Formula, Space group, System, observed, Method, Remark, Result
Sr2MnCoO6, "P4/mmm, #123", (110) plane strained biaxially by -1%, -, DFT (PBE), -, "density of states within about 0.2 eV of the Fermi level 0.588 states/eV per atom; spin polarisation near the Fermi level 6.05 %; largest spin moment on one atom 2.311 μB; energy relative to the unstrained cell 2.120 meV/atom; mean in-plane stress, positive in tension -3.128 GPa"
Zn4SnSe5, "I4/mmm, #139", -, -, WC, doubtful: it includes the strain energy of another functional's geometry, energy of formation -0.41 eV/atom
Ta5Ti2C6Si, "R3m, #160", -, -, DFT (r2SCAN), -, energy of formation -0.76 eV/atom
rock-salt PbTe, -, "uniaxial strain ∥ [001]: +2.4%, transverse dimensions constant", "unstrained PbTe (Fm-3m): highest zone-centre phonon = 31.69 cm⁻¹ (300 K, zone-centre TO phonon)", DFT (PBEsol), without LO-TO splitting, top optical phonon 45 cm-1
ordered NaGe0.5Sn0.5O2, "P-6m2, #187", -, -, PBE+D3(BJ), doubtful: it includes the strain energy of another functional's geometry, energy of formation -1.35 eV/atom
ZrC, "P63mc, #186", -, -, HSE06@PBE, -, calculated smallest direct gap 1.317 eV
Hg2Zn2SSe3, Pm, -, -, SevenNet-l3i5 (machine-learned potential), -, energy of formation -0.43 eV/atom
zinc-blende HfC, "F-43m, #216", -1.5% uniaxial deformation along [001], -, DFT (PBEsol), -, "energy relative to the unstrained cell 0.091 meV/atom; uniaxial stress, positive in tension -0.097 GPa"
SrSnPb2, "P4/mmm, #123", at 0.5 gigapascals, -, DFT (r2SCAN), doubtful, density of states within about 0.2 eV of the Fermi level 0.375 states/eV per atom; mean Fermi velocity 5.003 10⁵ m/s
cubic K3Sb, Fm-3m, -, "band gap = 1.4 eV (cubic, p-type)", hybrid DFT (HSE06), -, calculated band gap 1.48 eV
Ta2CrC3, "C2/m, #12", -, -, DFT (PBEsol), -, density of states within about 0.4 eV of the Fermi level 0.381 states/eV per atom; spin polarisation near the Fermi level 7.03 %; largest spin moment on one atom 1.649 μB
Hf3Si3N8, "R3, #146", +2.25% uniaxial deformation along [0001], -, DFT (PBE), -, volume 12.0 Å³/atom
ordered Mg0.5Zn0.5O, "P3m1, #156", -, -, DFT (PBEsol), -, static permittivity 7.6
Ge4N4OS, "Cm, #8", (001) plane strained biaxially by -1%, -, MACE-MPA-0 (machine-learned potential), -, volume 14.6 Å³/atom
H2CdGeO4, "Pm, #6", (001) plane strained biaxially by -0.5%, -, mBJ, -, calculated band gap 3.37 eV
InBSb2, "R3m, #160", -, -, rSCAN, doubtful: it includes the strain energy of another functional's geometry, energy of formation 0.37 eV/atom
Ga3B2Sb5, "R3m, #160", -, -, DFT (r2SCAN), -, energy of formation 0.15 eV/atom
Ti2MoPtSi4, "Pm, #6", (001) plane strained biaxially by +2%, -, PET-OMAD-S (machine-learned potential), -, volume 14.6 Å³/atom
ordered Sn0.5Ge0.5Se2, -, sheet, -, PET-OMAD-S (machine-learned potential), -, lowest optical phonon at the zone centre (negative if imaginary) 63.01 cm⁻¹
MnSiCO, "Cm, #8", "(001) in-plane biaxial strain of +1.5%, no out-of-plane cell relaxation", -, DFT (PBE), -, "hole mass (harmonic mean over directions) 1.224 m_e; largest spin moment on one atom 4.106 μB; energy relative to the unstrained cell 5.504 meV/atom; mean in-plane stress, positive in tension 5.271 GPa"
HfGe2SiO8, "Cmmm, #65", +3.6% uniaxial deformation along [010], -, DFT (PBE), -, hole mass (harmonic mean over directions) 1.956 m_e
K3W4O12, "Im-3m, #229", +2% uniaxial deformation along [001], -, DFT (PBE), -, density of states within about 0.4 eV of the Fermi level 0.178 states/eV per atom
CaSnHfTiO6, "F-43m, #216", -, -, MACE-MPA-0 (machine-learned potential), -, energy of formation -2.89 eV/atom
La2RuAlO6, "R-3, #148", "uniaxial strain ∥ [0001]: -1.5%, transverse dimensions constant", -, DFT (r2SCAN), -, density of states within about 0.2 eV of the Fermi level 0.417 states/eV per atom; spin polarisation near the Fermi level -99.88 %; largest spin moment on one atom 0.737 μB
ordered AlW0.5Mo0.5, "C2/m, #12", (001) plane strained biaxially by -2%, -, PET-MAD-S 1.6 (machine-learned potential), -, volume 14.7 Å³/atom
TiTaAlC, P-3m1, P-3m1 order with 0% unlike pairs, -, DFT (r2SCAN), -, density of states within about 0.4 eV of the Fermi level 0.301 states/eV per atom
Pb6SeTe5, "P-3m1, #164", +1% uniaxial deformation along [11-20], -, DFT (PBEsol), -, calculated smallest direct gap 0.567 eV
HfSSe, "C2/m, #12", "[010], [001] shear strain component = +2.25%", -, RPBE, -, hole mass (harmonic mean over directions) 0.268 m_e
HfPbO4, "P-4m2, #115", cell parameters taken from HfZrO4, -, DFT (PBE), without LO-TO splitting, top optical phonon 657 cm-1
C5Si11, "Pm, #6", -, -, DFT (r2SCAN), -, density 2.686 g/cm³; mean distance to the nearest neighbour 1.901 Å; lattice constant a 6.364 Å; lattice constant b 3.065 Å; lattice constant c 11.80 Å; β of the conventional cell 97.90 °
CdO, "Fm-3m, #225", -, optical gap = 2.3 eV, DFT (r2SCAN), doubtful: the gap is so narrow that the bands may be crossed or inverted, calculated band gap 0.04 eV
NiB, "Cmcm, #63", -0.75% uniaxial deformation along [001], unstrained NiB (Cmcm): volume = 8.02 Å³/atom (diffraction), DFT (LDA), -, volume 7.6 Å³/atom